DFT results

Crystal & Symmetry & System & Theory & Remark & Result & measured \\
\hline
hexagonal close-packed Ni & - & under uniaxial strain of -1.6% in the [1-100] direction & PBEsol & - & average volume per atom 10 A^3/atom & unstrained Ni (Fm-3m): volume = 10.94 Å³/atom (293 K, diffraction) \\
LuBiSc$_{2}$O$_{6}$ & P4/mmm & - & PBEsol & without LO-TO splitting & maximum zone-center phonon frequency (no LO-TO splitting) 796 1/cm & - \\
YMn8Fe4 & I4/mmm & - & PBE & - & cell length a 8.336 Å; unit cell dimension c 4.687 Å & - \\
TaWC$_{2}$ & P-3m1 & - & PBE & - & average volume per atom 11 A^3/atom & - \\
cubic SrRuO$_{3}$ & - & pressure: 10 GPa & r2SCAN & - & magnetization M 0.4 μB/atom & SrRuO3 (orthorhombic) at ambient pressure: saturation moment per atom = 0.28 μB (low temperature) \\
cubic CsPbF$_{3}$ & Pm-3m & - & PBE & - & formation energy from the elements -2.5 eV atom⁻¹ & - \\
SrCaSn$_{2}$O$_{6}$ & Fm-3m & pressure: 7.5 GPa & PBEsol & - & average volume per atom 13 A^3/atom & - \\
GdScO$_{3}$ & P3m1 & - & PBEsol & - & calculated energy gap 3.2 eV & - \\
AgNO$_{2}$ & Imm2 & under uniaxial strain of +2.4% in the [100] direction & rVV10 & - & m$_{e}$* 1.70 m0 & - \\
CsO$_{3}$Cl & Pmn2$_{1}$ & under biaxial strain of +4.5% in the (100) plane & LDA & - & average volume per atom 18 A^3/atom & unstrained CsO3Cl (R3m): volume = 19.67 Å³/atom (298 K, diffraction) \\
CaTi$_{2}$Pb$_{2}$ & P4/nmm & pressure: 4 GPa & PBEsol & - & cell length a 4.321 Å; unit cell dimension c 12.70 Å; density 7.705 g/cm^3; average nearest-neighbor distance ⟨d$_{NN}$⟩ 2.858 Å; shortest Ti–neighbor distance in the first coordination shell 2.675 Å; d$_{max}$ from Ti to its first coordination shell 3.055 Å & - \\
PbGe3Si2N8 & Pm & -1.2% uniaxial strain along [010] & PBE0@PBE & - & calculated minimum direct band gap 3.110 eV & - \\